Computed values

We ran mBJ on AlNbO4 (I-4m2) (remark: doubtful) and found that its directionally averaged hole effective mass (harmonic mean) is 5.046 m_e. When a sheet of CdPTe3 (R-3) (2 layers) is calculated with GGA-PBE, the VBM depth below vacuum is 4.96 eV. When Al5Cu2Ni2Pt (P3m1) is calculated with DFT-LDA, the heat of formation is -0.52 eV/atom. We ran GGA-PBE on GeN4Si2(001) surface (P21/m) (film 13.6 angstroms in thickness) and found that its surface energy is 2.11 J m-2. We ran GGA-PBEsol on CNNb2(001) surface (Pmmn) (film 6.3 angstroms in thickness) and found that its DOS near EF (about ±0.2 eV) is 0.571 states/eV per atom. We ran GGA-PBE on NiPtSi2(100) surface (Pmn21) (film 5.3 angstroms in thickness) and found that its surface energy is 1.53 J m-2. We ran SCAN on InO3Sc (Pna21) and found that its mixing enthalpy with respect to Pbcn In2O3 and Pbcn Sc2O3 is 15.26 meV/atom. We ran DFT-LDA on AlMo6Pt (Pm-3) and found that its speed of sound (shear waves, polycrystal) is 3.381 km/s and its Debye temperature from elastic constants is 456.9 K. We ran r²SCAN on Al5As8Ga3 (Cm) and found that its average distance between As and its 4 nearest neighbours is 2.457 angstrom. We ran MACE-MPA-0 (machine-learned potential) on the (0001) surface of Ti3Al (P63/mmc) (9.2 Å film) and found that its surface energy is 1.74 J m-2. When a sheet of GeSe2Sn (Pmc21) (1-layer slab) is calculated with HSE06@PBE (remark: doubtful), the EA is 3.50 eV. We ran DFT-LDA on substitutional Pb on the As site (site 1 of 2) in As2Br3Cu6P3 (R3) (1-in-4 replacement) and found that its calculated max. energy gap near EF is 0.476 eV and its calculated occupied-unoccupied gap is 0.000 eV. We ran PBE+D3(BJ) on S8SnTi3 (P-3m1) and found that its atomic volume is 19.3 Å³/atom. When Al2Cu(001) surface (Immm) (film 16.6 angstroms in thickness) is calculated with PET-MAD-S 1.6 (machine-learned potential), the surface energy is 1.16 J m-2. We ran MS2 on β-CSi and found that its atomic volume is 10.4 Å³/atom. Experimentally, it has a volume of 10.35 Å³/atom (diffraction). We ran vdW-DF-C09 on La7Sc (P-6m2) and found that its DOS near EF (about ±0.4 eV) is 1.753 states/eV per atom.